Formula  Symmetry  System  Functional  Remark  Result  experiment
Al2InAs3  Imm2  +1% [001] uniaxial strain  DFT-PBEsol  -  maximum first-shell As–neighbour separation r_max 2.639 Å; strain averaged over the two transverse directions -0.337 %  -
SnCr2FeO6  R3  -  DFT-PBEsol  -  magnetization M 0.20 μB per atom  -
CdMgS2  P4/mmm  under 6 GPa  r2SCAN0  -  V/N 17.8 Å^3/atom  -
WMo3S8  Imm2  -  r2SCAN+D3(BJ)  -  theoretical density 5.624 g/cm3; mean nearest-neighbor separation 2.400 Å; lattice constant a 3.169 Å; unit-cell parameter b 24.72 Å; lattice parameter c 5.489 Å; mean bond length between the W site and its 6 nearest neighbours 2.401 Å  -
D022 Pd3Ta  I4/mmm  -  DFT (r2SCAN)  -  C13 178.0 GPa; C33 333.8 GPa; C44 120.2 GPa; Voigt-Reuss-Hill Poisson ratio ν_VRH 0.323; polycrystalline longitudinal sound velocity 5.089 km/s; shear sound speed (polycrystalline) 2.603 km/s  -
Ni4PdCoPt2Si4  Amm2  (001) plane strained biaxially by +1%  PET-OMat-S (machine-learned potential)  -  strain energy Es 2.225 meV/atom; average in-plane stress (σxx + σyy)/2 (tensile > 0) 2.812 GPa  -
NiWO4  P2/c  +3% uniaxial strain along [010]  mBEEF  -  magnetization M 0.33 μB per atom  -
Cu2HgTiSeTe3  Cm  -  SevenNet-0 (machine-learned potential)  -  lowest zone-center optical phonon frequency (negative if imaginary) 25.75 cm-1  -
C18H10Cl2O2Te2  P2_1/c  -  HSE06+D3  -  theoretical density 2.252 g/cm3; mean nearest-neighbor separation 1.284 Å; lattice constant a 4.305 Å; unit-cell parameter b 17.56 Å; lattice parameter c 11.40 Å; conventional unit cell angle β 90.77 deg  -
As2SSe2  C2/m  under 2 GPa  MN12-SX  doubtful  photon energy at which the absorption coefficient reaches 10 μm⁻¹ 1.656 eV; absorption index k at 589 nm 1.260  -
FeP4  C2221  -  HSE12  -  calculated Eg 2.17 eV  FeP4 (monoclinic, P21/c): band gap = 0.32 eV (300 K, thermal gap, twice the resistivity activation energy, resistivity vs temperature)
Al4Pt3  R-3m  -  DFT-PBEsol  -  N(E) within ~0.2 eV of EF 0.367 states/eV per atom  -
LuGe3O6H3  R3m  -  DFT-PBEsol  -  harmonic average of the effective mass of holes over crystal directions 2.607 m_e  -
UNCl  P4/nmm  +3% uniaxial deformation along [001], cell otherwise fixed  DFT (r2SCAN)  -  magnetization M 0.67 μB per atom  -
NaLaSrSTe2  Cmcm  -  PET-OMAD-S (machine-learned potential)  -  lowest zone-center optical phonon frequency (negative if imaginary) 37.98 cm-1  -
HgCdO2  I-42d  -  DFT (r2SCAN)  -  V/N 17.2 Å^3/atom  HgCdO2 (C2/m): volume = 15.04 Å³/atom (diffraction)
Ti3Te4  C2/m  -  DFT (r2SCAN)  -  enthalpy of formation -0.84 eV/atom  -
Al2PtNi  P4/mmm  -  DFT (LDA)  -  N(E) within ~0.2 eV of EF 0.403 states/eV per atom; mean carrier speed at the Fermi energy 6.763 10⁵ m/s  -
Ta2SrO6  P4/mmm  -  r2SCAN0  -  calculated Eg 4.66 eV  Ta2SrO6 (phase not stated): band gap = 4.4 eV (powder)
ZnCd2MgS4  P-42m  in the MgCd2ZnSe4 lattice  PET-MAD-S 1.6 (machine-learned potential)  -  G_Hill 21.96 GPa; E_VRH 53.73 GPa; C11 52.09 GPa; C12 22.25 GPa; C13 22.94 GPa; C33 50.97 GPa  -
Cu4Mg2CaSr  P4/mmm  -1% [100] uniaxial strain  DFT-PBEsol  -  N(E) within ~0.4 eV of EF 0.430 states/eV per atom; strain energy Es 0.213 meV/atom; applied uniaxial stress (σ > 0 for tension) -0.219 GPa  -
zircon VLuO4  -  -  HLE16  doubtful  harmonic average of the effective mass of holes over crystal directions 5.319 m_e  -
Ca2AgGe2  C2/m  -  DFT (r2SCAN)  -  mean bond length between the Ag site and its 4 nearest neighbours 2.725 Å  -
TaS2  R-3m  +3.6% uniaxial deformation along [11-20], cell otherwise fixed  rev-vdW-DF2  -  N(E) within ~0.2 eV of EF 0.554 states/eV per atom; strain energy Es 11.69 meV/atom; applied uniaxial stress (σ > 0 for tension) 5.287 GPa  -